formula  symmetry  theory  volume [Å³ per atom]  measured
Li2CoZrO4  #119  r2SCAN  9.6  -
LuPt2Cd  #225  r2SCAN  18.4  -
BaRh2SnSb  I4mm  r2SCAN  24.5  -
Hg2OI  #12  r2SCAN+D4  26.3  Hg2OI (C2/c): volume = 25.21 Å³/atom (diffraction)
Gd3NCl6  #2  r2SCAN+rVV10  24.4  -
Ca5IrSi2  #69  r2SCAN  26.2  -
MnBe4Zn  #216  PBE  9.5  -
VBr3  #193  r2SCAN+U+rVV10  28.3  -